{"formula": "InGaS2", "sg": "P-3m1", "case": "neutral In interstitial, under +0.75% of biaxial strain in the (0001) plane, 32-atom cell, from the pure elements", "xc": "PBE+D3(BJ)", "remark": "doubtful", "formation energy [eV]": 1.6}
{"formula": "GaIn4P2Sb3", "sg": "Cm, no. 8", "xc": "PET-OMAD-S (machine-learned potential)", "shear modulus (Hill average) [GPa]": 22.75, "Young's modulus (Hill average) [GPa]": 59.28, "highest zone-centre vibration of the computed cell [cm⁻¹]": 321.6, "Poisson's ratio (Hill average)": 0.303, "Vickers hardness (empirical estimate) [GPa]": 3.436, "longitudinal speed of sound in a polycrystal [km/s]": 3.854}
{"formula": "SeSnTeZn", "sg": "P3m1, no. 156", "case": "Sn-site Cu (3-fold site), 1 of 8 replaced", "xc": "DFT (LDA)", "remark": "doubtful: the moment doesn't fit the electron count, so bands are partly filled on this k-mesh", "net spin moment of the cell [μB]": 0.554, "largest spin moment on one atom [μB]": 0.102}
{"formula": "GaInS3", "sg": "R3c, no. 161", "expt.": "GaInS3 (P61): band gap = 2.73 eV (imaging spectroscopic ellipsometry)", "xc": "hybrid DFT (HSE06)", "theoretical widest gap near the Fermi level [eV]": 1.113, "theoretical gap between filled and empty levels [eV]": 1.113}
{"formula": "AsGa4P3", "sg": "P-43m, no. 215", "case": "neutral interstitial O atom, supercell of 32 atoms", "xc": "DFT (PBE)", "largest shift of a host atom [Å]": 0.488}
{"formula": "face-centered cubic copper", "case": "substitutional Ni dopant, 1 of 27 replaced", "xc": "DFT (PBE)", "density of states within about 0.4 eV of the Fermi level [states/eV per atom]": 0.308}
{"formula": "C3GeSi4", "sg": "P-43m, no. 215", "case": "C-site P, 1 of 12 replaced", "xc": "DFT (PBE)", "lattice constant a [Å]": 4.747, "mean distance from the doped site to its 4 nearest neighbours [Å]": 2.296, "change in volume per atom [%]": 3.128}
{"formula": "silver nitrite", "sg": "Imm2, no. 44", "case": "N-site S, 1 of 8 replaced", "xc": "DFT (LDA)", "net spin moment of the cell [μB]": 1, "largest spin moment on one atom [μB]": 0.427}
{"formula": "AlHf2Zr", "sg": "Pmm2, no. 25", "case": "Al-site Ti, 25% Ti doping", "xc": "DFT (PBE)", "density of states within about 0.4 eV of the Fermi level [states/eV per atom]": 0.967}
{"formula": "SSeTi", "sg": "P3m1, no. 156", "case": "isolated sheet, 3 layers thick", "xc": "DFT (PBEsol)", "density of states within about 0.2 eV of the Fermi level [states/eV per atom]": 0.245}
{"formula": "2H-SSeW", "case": "isolated sheet, 3 layers thick", "xc": "r2SCAN+D3(BJ)", "cleavage energy [J/m2]": 0.5}
{"formula": "C2HfSi(11-20) surface", "sg": "R3m, no. 160", "case": "film thickness 9.8 Å", "xc": "PBE0@PBE", "ionization energy [eV]": 4.5}
{"formula": "cadmoselite (cadmium selenide)", "case": "(10-10) slab, film thickness 11.2 Å", "expt.": "bulk CdSe (P63mc): band gap = 1.74 eV (300 K)", "xc": "HSE06@PBE", "theoretical smallest direct gap [eV]": 1.944}
{"formula": "RuNiSi4", "sg": "P4/mmm", "case": "neutral Si-on-Ni antisite, 24-atom cell", "xc": "DFT (PBE)", "mean outward shift of the defect site's first shell of neighbours [Å]": 0.124, "largest shift of a host atom [Å]": 0.124}
{"formula": "ScNi2Si2", "sg": "I4/mmm", "case": "(100) surface, 3.8 Å film", "xc": "DFT (r2SCAN)", "remark": "doubtful: it includes the strain energy of another functional's geometry", "surface energy [J/m2]": 1.9}
{"formula": "TiTaNbC3", "sg": "Imm2", "xc": "DFT (PBE)", "volume [Å³/atom]": 11}
{"formula": "Al8As3Bi2Sb3", "sg": "Fmm2, no. 42", "xc": "DFT (PBE)", "mean distance from As to its 4 nearest neighbours [Å]": 2.539}
{"formula": "SSe7Sn3Zr", "sg": "Cm, no. 8", "xc": "PBE+D3(BJ)", "theoretical band gap [eV]": 0.2}
{"formula": "AlIn3N6Sc2", "sg": "P2/m, no. 10", "xc": "DFT (r2SCAN)", "mean electron effective mass [m_e]": 0.16}
{"formula": "NiSi", "sg": "Pmmn", "expt.": "NiSi (Pnma): formation enthalpy = -20.5 kcal/mol (298 K)", "xc": "DFT (PBEsol)", "formation energy [eV/atom]": -0.5}
{"formula": "HfNi2Si2", "sg": "I4/mmm", "xc": "DFT (PBE)", "remark": "doubtful: it includes the strain energy of another functional's geometry", "formation energy [eV/atom]": -0.8}
{"formula": "Lu2NbO16Si4Ta", "sg": "P-4m2, no. 115", "case": "neutral O vacancy (site 2 of 4), 24-atom supercell, elemental reference states", "xc": "DFT (PBE)", "formation energy [eV]": 5.2}
{"formula": "barium tellurate", "sg": "I4_1/a, no. 88", "xc": "DFT (PBE)", "remark": "doubtful", "mean distance from Te to its 4 nearest neighbours [Å]": 1.837}
{"formula": "tungsten diselenide", "case": "isolated sheet", "xc": "DFT (LDA)", "electron affinity [eV]": 3.7}
{"formula": "BaTeO3", "sg": "P21/m", "case": "(001) surface, 13.5 Å film", "xc": "DFT (LDA)", "electron affinity [eV]": 2.7}
{"formula": "B4HfV", "sg": "Immm, no. 71", "xc": "MS2", "remark": "doubtful: it includes the strain energy of another functional's geometry", "formation energy [eV/atom]": -0.8}
{"formula": "tungsten(VI) oxide", "sg": "P-42_1m, no. 113", "xc": "DFT (LDA)", "lattice constant a [Å]": 7.564, "lattice constant c [Å]": 3.832}
{"formula": "D022 tantalum trialuminide(100) surface", "sg": "I4/mmm, no. 139", "case": "film thickness 5.8 Å", "xc": "RPBE", "remark": "doubtful: it includes the strain energy of another functional's geometry", "surface energy [J/m2]": 1.9}
{"formula": "hcp nickel(11-20) surface", "sg": "P6_3/mmc, no. 194", "case": "film thickness 6.2 Å", "expt.": "Ni (Fm-3m): mean surface energy = 2.28 J/m² (solid-vapor surface)", "xc": "PET-OMat-S (machine-learned potential)", "surface energy [J/m2]": 2.4}
{"formula": "B2 GaNi", "sg": "Pm-3m, no. 221", "case": "Ni-site Cu, 1 of 16 replaced", "xc": "DFT (PBE)", "substitution energy [eV]": 0.7}
{"formula": "Al2InN4Y", "sg": "P3m1, no. 156", "xc": "PBE0", "theoretical band gap [eV]": 3.3}
{"formula": "Ti2Si3C5", "sg": "R3m", "case": "neutral Ti vacancy (site 1 of 2), 40-atom cell", "xc": "hybrid DFT (HSE06)", "theoretical widest gap near the Fermi level [eV]": 0.505, "theoretical gap between filled and empty levels [eV]": 0.505}